Simulation summary

ordered ZnS₀.₇₅Te₀.₂₅ in P3m1
functional: PBEsol+D3
Debye characteristic temperature from elastic data: 281.9 K

Co1 Nb1 Ru5 Ta1 in Immm
functional: DFT-PBE
Debye characteristic temperature from elastic data: 437.8 K

As2 Ga4 P1 Sb1 in Pmm2
functional: PET-OMAD-S (machine-learned potential)
Debye characteristic temperature from elastic data: 303.9 K

C7 Si1 in P3m1
functional: DFT-r2SCAN
Debye characteristic temperature from elastic data: 1755 K

SrCaHf2O6 in Cmmm
functional: r²SCAN+D3(BJ)-ATM
Debye characteristic temperature from elastic data: 533.1 K

CuMnSeTe in Cm
functional: MACE-MPA-0 (machine-learned potential)
Debye characteristic temperature from elastic data: 163.3 K

B2SbAs in P-4m2
functional: DFT-PBE
Debye characteristic temperature from elastic data: 546.7 K

Fe1 S2 in Pnnm, same cell size and shape as FeSe₂
functional: DFT-PBE
Debye characteristic temperature from elastic data: 508.2 K
experimental value: unstrained Fe1 S2 (pyrite, Pa-3): Debye temperature 615 K (from elastic constants, S2 counted as one unit)

ordered In₀.₅Al₁.₅O₃ in Cm
functional: DFT-PBE
Debye characteristic temperature from elastic data: 614.0 K

In3GaAl2Sb6 in Cm
functional: SevenNet-l3i5+D3(BJ) (machine-learned potential)
Debye characteristic temperature from elastic data: 174.0 K

Al1 As2 Ga2 N1 in P3m1
functional: DFT-PBEsol
Debye characteristic temperature from elastic data: 353.4 K

Li2In in Cmcm
functional: DFT-r2SCAN
Debye characteristic temperature from elastic data: 293.4 K

ordered InAs₀.₅Sb₀.₅ in Pmn2₁
functional: PET-OMat-S (machine-learned potential)
Debye characteristic temperature from elastic data: 209.4 K

C3 Ge1 Si2 in P6₃mc
functional: DFT-r2SCAN
Debye characteristic temperature from elastic data: 988.5 K

Pb3 Sn1 Te4 in Cmmm
functional: DFT-PBEsol
Debye characteristic temperature from elastic data: 194.9 K

As2 In3 P1 in Imm2
functional: DFT-PBEsol
Debye characteristic temperature from elastic data: 253.8 K

bcc Fe in Im3̄m
functional: DFT-r2SCAN
Debye characteristic temperature from elastic data: 421.4 K
experimental value: Debye temperature 453 K (calorimetric, fitted to heat capacity curve)

Ga2PAs in P3m1
functional: DFT-PBEsol
Debye characteristic temperature from elastic data: 375.0 K

As1 Li1 Se2 in C2/m
functional: DFT-PBEsol
Debye characteristic temperature from elastic data: 240.2 K

InGa2AlSb4 in Cm
functional: PET-OMat-S (machine-learned potential)
Debye characteristic temperature from elastic data: 229.1 K

Mn1 Mo1 Ni2 in Pmmm
functional: MACE-MPA-0 (machine-learned potential)
remark: not the ground state
Debye characteristic temperature from elastic data: 447.4 K

LaOF in F-43m
functional: PET-OMAD-S+D3(BJ) (machine-learned potential)
Debye characteristic temperature from elastic data: 674.1 K

Heusler Co₂MnGa in Fm3̄m
functional: DFT-PBEsol
Debye characteristic temperature from elastic data: 485.0 K
experimental value: Debye temperature 360 K (L21 full Heusler, single crystal, calorimetric, specific heat)

Al1 As1 Ga1 In2 Sb3 in Amm2
functional: DFT (LDA)
Debye characteristic temperature from elastic data: 243.4 K

Hf1 S8 Si2 Zr1 in I4̄m2
functional: DFT-PBEsol
Debye characteristic temperature from elastic data: 405.7 K

ScInO3 in Cm
functional: DFT-PBEsol
Debye characteristic temperature from elastic data: 403.1 K

C2 Si1 Ti1 in P4̄m2
functional: DFT-PBE
Debye characteristic temperature from elastic data: 630.1 K

As1 B1 In2 P2 in Imm2
functional: PET-OMAD-S (machine-learned potential)
Debye characteristic temperature from elastic data: 348.5 K

B3 P2 Sb1 in Imm2
functional: PET-MAD-S 1.6 (machine-learned potential)
Debye characteristic temperature from elastic data: 734.8 K

ordered InP₀.₈₇₅As₀.₁₂₅ in Cm
functional: PET-MAD-S 1.6 (machine-learned potential)
Debye characteristic temperature from elastic data: 275.2 K

CuAu-ordered In₀.₅Ga₀.₅Sb
functional: WC
remark: doubtful
Debye characteristic temperature from elastic data: 210.6 K

Cr2 Tl1 in I4/mmm
functional: DFT-PBEsol
Debye characteristic temperature from elastic data: 336.5 K